Q: What does GGA-PBEsol give for Ga2In2S2TeSe [Pm] (remark: doubtful)?
A: The static dielectric constant is 18.9.

Q: What does r²SCAN give for LuFCl2 [C2/c]?
A: The static dielectric constant is 10.7.

Task: estimate the GGA-PBEsol result for PbRhZrLi [F-43m].
Answer: static dielectric constant 30.9

Task: estimate the GGA-PBEsol result for 9R-ZnS [R3m].
Answer: static dielectric constant 8.9
As measured, ZnS (F-43m) has a static permittivity of 8.9 (300 K, oscillator fit to infrared reflectivity).

Q: What does GGA-PBEsol give for MgSc2Se2Te2 [P1] (on the lattice of MgGa2Se2Te2)?
A: The static dielectric constant is 10.5.

Task: estimate the r²SCAN result for pyrochlore Ti2Lu2O7 [Fd-3m] (pressure: 3 GPa).
Answer: static dielectric constant 174.7

Q: What does GGA-PBEsol give for PbGaAlS4 [P4/nbm]?
A: The static dielectric constant is 25.3.

Q: What does GGA-PBEsol give for YTaO4 [Cmc21]?
A: The static dielectric constant is 29.4.

Task: estimate the GGA-PBEsol result for InYO3 [Pnma] (pressure: 1.5 GPa).
Answer: static dielectric constant 39.7
Measurements on InYO3 (hexagonal, P63cm) at ambient pressure find a static permittivity of 10 (298 K, impedance analysis).

Q: What does r²SCAN give for Zn3CdS4 [Amm2] ((001) biaxial strain, ε = +1.6%)?
A: The static dielectric constant is 9.0.

Q: What does r²SCAN give for InRbSbH [P3m1] (remark: doubtful)?
A: The static dielectric constant is 11.2.

Q: What does GGA-PBEsol give for PbTi2SnO6 [R3m]?
A: The static dielectric constant is 133.6.

Task: estimate the GGA-PBEsol result for PbCd3Se4 [I-42m].
Answer: static dielectric constant 11.6

Task: estimate the GGA-PBEsol result for AlAgTe2 [I-42d] ((110) biaxial strain, ε = -0.8%) (remark: doubtful).
Answer: static dielectric constant 10.8

Task: estimate the GGA-PBEsol result for Ag3NbS2TeSe [Cm] (-2% biaxial strain in the (001) plane).
Answer: static dielectric constant 6.9

Task: estimate the GGA-PBEsol result for Al3YN4 [R3m].
Answer: static dielectric constant 11.7